crystal; symmetry; case; theory; remark; result; expt.
VReS3Se; P3m1; on the lattice of MoReS3Se; rSCAN; -; "average DOS within approximately ±0.2 eV of the Fermi level 0.476 states/eV per atom; spin polarisation of the electronic states near the Fermi level -0.14 %; largest on-site spin moment 0.857 Bohr magnetons"; -
ZnB₄Ge; Pmmm; at 6 GPa; PBEsol; -; "longest Zn–neighbour distance in the first coordination sphere 2.451 Å; relative volume variation -3.905 %"; -
B2NP; P-6m2; at 3 GPa; GFN1-xTB (tight binding); -; average electron effective mass 0.74 m₀; -
GaAlP₂; P4̄m2; +1% biaxial strain in the (001) plane; GFN1-xTB (tight binding); -; "strain-induced change in total energy 1.284 meV per atom; mean biaxial stress (tension positive) 0.946 GPa"; -
Mg₇Li; P6̄m2; -; LAK; -; calculated band gap Eg 0.00 eV; -
Cs2HgCl4; P21; +0.8% biaxial strain in the (010) plane; GLLB-SC; doubtful; directional harmonic mean hole mass ⟨1/mh*⟩⁻¹ 1.669 m₀; -
rutile SnO₂; -; -; PBEsol; -; average electron effective mass 0.18 m₀; electron mass 0.3 m_e (density-of-states)
SnGeSi6; R3m; -; PET-MAD-S 1.6 (machine-learned potential); -; "single-crystal elastic constant C44 40.85 GPa; ν_VRH 0.256; theoretical Vickers hardness (Hv, empirical model) 6.824 GPa; polycrystalline longitudinal elastic wave velocity vl 6.381 km s⁻¹; transverse wave speed cT in a polycrystalline solid 3.655 km s⁻¹; Debye temperature from elastic wave velocities 430.9 K"; -
ilmenite-type ZnGeO3; R-3; -; PET-OMat-S (machine-learned potential); -; single-crystal elastic constant C44 21.68 GPa; -
LiBiO₃; R3̄c; -; MACE-MPA-0 (machine-learned potential); -; "G_VRH 50.54 GPa; Young's modulus (Voigt–Reuss–Hill average) 130.6 GPa; single-crystal elastic constant C11 179.9 GPa; single-crystal elastic constant C12 76.35 GPa; single-crystal elastic constant C13 70.35 GPa; single-crystal elastic constant C33 153.0 GPa"; -
AgIn; Imma; -; vdW-DF-C09; -; V/N 20.5 Å³/atom; -
Ti₃Ta₂; P3m1; -; PBEsol; -; calculated band gap Eg 0.00 eV; -
Ag₂In; P6₃/mmc; at 10 GPa; LDA; -; calculated band gap Eg 0.00 eV; -
MnAl; Pm3̄m; on the lattice of MnZn; RPBE; -; largest on-site spin moment 2.770 Bohr magnetons; unstrained MnAl (τ, P4/mmm): ordered moment 1.94 μB (for Mn)
YScN₂; P4/mmm; -; RPBE; -; single-crystal elastic constant C44 138.2 GPa; -
Cr₃Fe₃Ga₂C₂; P4̄m2; -; RPBE; doubtful: it includes the strain energy of another functional's geometry; ΔHf -0.04 eV atom⁻¹; -
ZrTiSi₄; Pmmn; +3% biaxial strain in the (010) plane; LDA; -; calculated band gap Eg 0.00 eV; -
In₂SeS; P6̄m2; -1.5% uniaxial strain along [11-20]; PBE+D3(BJ); -; "unit-cell parameter c 16.54 Å; mass per unit volume 5.104 g/cm3; average nearest-neighbour interatomic distance 2.591 Å; shortest S–neighbor distance in the first coordination shell 2.545 Å; longest S–neighbour distance in the first coordination sphere 2.553 Å; average Poisson strain 0.391 %"; -
GaAl₄Sb₅; Imm2; -; PBEsol; doubtful; "mean electronic dielectric constant ε∞ 13.09; direction-averaged n(0) 3.618"; -
GaSc3O6; R3; +2% biaxial strain in the (0001) plane; PBEsol; -; average electron effective mass 1.86 m₀; -
cubic SrTiO3; Pm-3m; -; LDA; -; V/N 11.5 Å³/atom; volume 11.85 Å³/atom (diffraction)
InYAl₂N₄; P4̄2m; -; PET-OMat-S (machine-learned potential); without LO-TO splitting; ω_max(Γ) 647 cm^-1; -
AgAsO3; R3m; -; rSCAN; doubtful; directional harmonic mean hole mass ⟨1/mh*⟩⁻¹ 2.756 m₀; -
BaPbTi₂O₆; I4mm; -; PBE; -; ΔHf -2.71 eV atom⁻¹; -
GeSn2N4; I-42d; at 16 GPa; PET-OMat-S (machine-learned potential); without LO-TO splitting; ω_max(Γ) 770 cm^-1; -
Co₄Pt₃Pd; Pmmm; -; PBEsol; -; "lattice parameter a 2.648 Å; lattice parameter b 5.299 Å; unit-cell parameter c 7.326 Å; mass per unit volume 14.98 g/cm3; average nearest-neighbour interatomic distance 2.618 Å; shortest Co–neighbor distance in the first coordination shell 2.615 Å"; -
Be₂GaN₂Cl; P6̄m2; -; PET-MAD-S 1.6+D3(BJ) (machine-learned potential); -; ΔHf -0.66 eV atom⁻¹; -
SrLa2SnO6; P21/c; -; PBEsol; -; ΔHf -2.76 eV atom⁻¹; -
KSrVO₄; Pnma; -3% biaxial strain in the (100) plane; PET-OMAD-S (machine-learned potential); -; "strain-induced change in total energy 10.36 meV per atom; mean biaxial stress (tension positive) -3.761 GPa"; -
B₃PSb₂; P3m1; +1% biaxial strain in the (0001) plane; LDA; -; directional harmonic mean hole mass ⟨1/mh*⟩⁻¹ 0.237 m₀; -
Ni₂CuAl₃; P4mm; -; PBEsol; -; "lattice parameter a 3.022 Å; unit-cell parameter c 8.142 Å; mass per unit volume 5.849 g/cm3; average nearest-neighbour interatomic distance 2.449 Å; shortest Ni–neighbor distance in the first coordination shell 2.389 Å; longest Ni–neighbour distance in the first coordination sphere 3.022 Å"; -
orthorhombic RuB₂; -; -; PET-OMAD-S (machine-learned potential); -; V/N 8.8 Å³/atom; volume 8.97 Å³/atom (diffraction)